First-principles data

Crystal  Symmetry  Case  Theory  Remark  Result  experiment
Ba4Pt3CuAlSi3  R3  -  DFT-r2SCAN  -  shear elastic modulus 28 GPa; tensile modulus 73 GPa  -
KPa2ScP4  R-3m  -  DFT-r2SCAN  -  shear elastic modulus 39 GPa; tensile modulus 98 GPa  -
BaIn2SiS6(11-20) surface  P31  against: water  HSE06, as a correction to r²SCAN+rVV10  from the mean of two faces 0.3 eV apart  HSE06 ionisation potential (IP) 6.48 eV; depth of the HSE06 conduction band minimum below the vacuum level 3.14 eV  -
RbCuHfSeS2  Cmcm  -  DFT-r2SCAN  -  ΔE_f -1.41 eV per atom  -
Co2N  Pnnm  -  DFT-r2SCAN  -  maximum local magnetic moment 1.10 Bohr magnetons; saturation magnetic polarisation J_s 0.00 T; unsigned degree of spin polarisation at E_F 0.00 %; ferromagnetic stabilization energy relative to the lowest competing magnetic order -28 meV per magnetic atom  -
Ba7In4HfTa4O24  R3m  -  DFT-r2SCAN  -  shear elastic modulus 91 GPa; tensile modulus 231 GPa  -
aeschynite-type YCrWO6  -  -  DFT-r2SCAN  -  D_calc 6.79 g/cm³; decomposition energy (negative if stable) -19 meV/atom; cohesive energy 6.50 eV per atom  -
TaNb11Si11B  Imm2  -  DFT-r2SCAN  -  volume 15.0 Å³ per atom  -
Ti2Cd2B3  P-3m1  -  r²SCAN+rVV10, Reuss's bound at 300 K  -  r2SCAN Reuss-averaged bulk modulus at room temperature 125.5 GPa  -
ordered Hg0.25Cd0.75S(210) surface  P-43m  -  r²SCAN+rVV10  -  E_surf 0.58 J m⁻²  -
Pt3Ag2Au4  P-3m1  -  r²SCAN+rVV10  -  total magnetic moment per atom 0.00 Bohr magnetons per atom  -
Al2CO (aluminum monoxycarbide)  Pna21  (100) slab  DFT-r2SCAN  -  E_surf 1.89 J m⁻²  -
MgCdTeSe  R3m  interstitial Cu  r²SCAN+rVV10  may include the filling of a band  binding energy of a single interstitial Cu atom -2.18 eV  -
CdCrO4 (cadmium chromate)  Pmn21  -  r²SCAN+U  -  volume 13.5 Å³ per atom  CdCrO4 (Cmcm): volume 14.29 Å³/atom (diffraction)
Sr7CrTa4V4O24  P1  -  r²SCAN+U  -  maximum local magnetic moment 3.14 Bohr magnetons; saturation magnetic polarisation J_s 0.00 T; ferromagnetic stabilization energy relative to the lowest competing magnetic order -6.6 meV per magnetic atom  -
Be2ZnP6  P-1  -  DFT-r2SCAN  -  total magnetic moment per atom 0.00 Bohr magnetons per atom  -
LiNb6N3S6  P-31m  -  DFT-r2SCAN  -  volume 16.0 Å³ per atom  -
HgScHf2N2  P63/mmc  -  DFT-r2SCAN  -  bulk modulus B 173 GPa  -
KMnSe2  I-4m2  -  DFT-r2SCAN  -  ΔE_f -0.98 eV per atom  -
columbite-type NiV2O6  Pbcn  -  r²SCAN+U  -  volume 9.8 Å³ per atom  NiV2O6 (P-1): volume 10.88 Å³/atom (diffraction)
NbMo3B5  Cmcm  -  DFT-r2SCAN  -  D_calc 8.07 g/cm³; decomposition energy (negative if stable) 9 meV/atom; DOS at the Fermi level 0.35 per eV per atom  -
Ni12FeO13  R-3  -  r²SCAN+U  -  bulk modulus B 209 GPa  -
NaSr2BiTe(001) surface  P4/nmm  -  r²SCAN+rVV10  -  E_surf 0.41 J m⁻²  -
BaP2N4  P6322  -  r²SCAN+rVV10  -  total magnetic moment per atom 0.00 Bohr magnetons per atom  -
TlBaCaY(C2O4)4·8H2O  I-4  -  r²SCAN+rVV10  -  self-trapping energy E_ST of a hole 1.16 eV; single-particle level of the hole polaron measured from the VBM 2.74 eV  -
BaLaW2ON5  Cm  -  DFT-r2SCAN  -  shear elastic modulus 58.3 GPa; tensile modulus 151 GPa  -
Sc4As3  I-43d  -  DFT-r2SCAN  -  total magnetic moment per atom 0.37 Bohr magnetons per atom  -
Ni3InAs  Pbcm  -  DFT-r2SCAN  -  D_calc 8.89 g/cm³; decomposition energy (negative if stable) 25 meV/atom; cohesive energy 4.04 eV per atom; DOS at the Fermi level 0.49 per eV per atom  -
Ca9Y2O12(112) surface  C2/m  -  DFT-r2SCAN  -  E_surf 0.79 J m⁻²  -
Li4Sr2YAlSiN6  Cm  -  DFT-r2SCAN  -  ε_elec from r2SCAN 5.14  -
Ga(NH2)F2  P212121  -  vdW-DF3-opt2  -  ΔE_f -1.48 eV per atom  -
YCo3Ni2  P6/mmm  -  DFT-r2SCAN  -  volume 13.6 Å³ per atom  -